DFT results

compound  space group  system  functional  remark  result  observed
Mg2SmNd  Fm-3m  -  DFT (r2SCAN)  -  atomic volume 31.6 Å³ per atom  -
PbFCl-type BiOBr  -  -  PBE+D3(BJ)  -  lowest ω_opt(Γ) (< 0 if imaginary) 64.24 cm⁻¹; average ε∞ 6.726; orientationally averaged refractive index in the long-wavelength limit 2.594; refractive index difference ne − no -0.382  BiOBr (layered BiOBr, P4/nmm): refractive index 2.2 (nanostructure, at 1550 nm, in the basal plane, spectral ellipsometry)
In4TeSeS2  -  sheet  DFT (PBEsol)  doubtful  ionization potential (IP) 5.57 eV  -
SiGe  Pmma  -  AM05  -  atomic volume 21.5 Å³ per atom  -